Compound & Symmetry & System & measured & Theory & Remark & Average volume per atom [A^3/atom] \\
\hline
B2 CoFe & Pm-3m, No. 221 & +3% (110) biaxial strain & unstrained CoFe (Pm-3m): volume 11.66 Å³/atom (diffraction) & r2SCAN & - & 11.9 \\
monoclinic C7H10O5 & P2_1, No. 4 & under an applied pressure of 3 GPa & C7H10O5 (P21) at ambient pressure: volume 8.64 Å³/atom (293 K, diffraction) & PET-OMAD-S+D3(BJ) (machine-learned potential) & - & 7.4 \\
tetragonal ordered NbW0.25Mo0.75 & I4/mmm, No. 139 & ordered I4/mmm structure with 50% unlike-atom pairs & - & PBEsol & - & 16.3 \\
β-molybdenum disilicide & - & ε_[0001] = +1.5%, uniaxial & unstrained MoSi2 (I4/mmm): volume 13.42 Å³/atom (diffraction) & SevenNet-0 (machine-learned potential) & - & 13.6 \\
tetragonal Pd10InHgSe2 & I4/mmm, No. 139 & +2% (001) biaxial strain & - & PET-MAD-S 1.6 (machine-learned potential) & - & 16.8 \\
cubic CuPtAgAl & F-43m, No. 216 & - & - & HSE06 & - & 14.8 \\
triclinic C6H4BrNO2 & P1, No. 1 & under an applied pressure of 2 GPa & - & PET-OMat-S+D3(BJ) (machine-learned potential) & - & 10.3 \\
hexagonal Ti4AlN3 & P6_3/mmc, No. 194 & +2% (10-10) biaxial strain & unstrained Ti4AlN3 (P63/mmc): volume 11.33 Å³/atom (diffraction) & LDA+U & - & 11.3 \\
monoclinic TiFeSe2F2 & Pm, No. 6 & - & - & rev-vdW-DF2 & - & 17.2 \\
rhombohedral Y2CoMoO6 & R-3, No. 148 & - & - & PBEsol & not the ground state & 11.2 \\
monoclinic HfPdNi2Si4 & Pm, No. 6 & ε_[001] = -1.2%, uniaxial & - & PBEsol & - & 13.5 \\
tetragonal Fe5Ge3 & I4/mcm, No. 140 & - & - & r2SCAN & - & 12.8 \\
orthorhombic TiRuNi3Al3 & Amm2, No. 38 & ε_[100] = -1.6%, uniaxial & - & r2SCAN & - & 12.5 \\
trigonal In4NPBi2 & P3m1, No. 156 & - & - & r2SCAN & doubtful: this method may have relaxed the cell to another structure than the given one & 28.4 \\
orthorhombic Ni5Al6 & Immm, No. 71 & -1% (001) biaxial strain & - & EAM (force field) & - & 12.1 \\
tetragonal Cu5Sn4 & I4/mmm, No. 139 & - & - & PET-MAD-S 1.6 (machine-learned potential) & - & 17.5 \\
rhombohedral carbonyl sulfide (COS) & R3m, No. 160 & under an applied pressure of 2 GPa & - & rVV10 & - & 17.5 \\
rhombohedral PtSSe & R-3m, No. 166 & ordered R-3m structure with 38% unlike-atom pairs & - & rev-vdW-DF2 & - & 20.4 \\
orthorhombic Zr2Ti2Au & Cmmm, No. 65 & - & - & PBEsol & - & 18.8 \\
trigonal RhC6N6H3 & P-31m, No. 162 & +2.4% (0001) biaxial strain & - & PBEsol & - & 14.0 \\
Ti3Mo2C2N3 & R3m & at 12 GPa & - & PET-OMat-S (machine-learned potential) & - & 9.6 \\
rhombohedral Bi8Te3 & R-3m, No. 166 & - & - & PET-OMAD-S (machine-learned potential) & - & 34.0 \\
Sc8Fe3RuPd4 & I4/mmm & +1% uniaxial strain along [001] & - & r2SCAN & - & 16.6 \\
cubic Cr4NiGaS8 & F-43m, No. 216 & - & - & MACE-MPA-0 (machine-learned potential) & - & 17.5 \\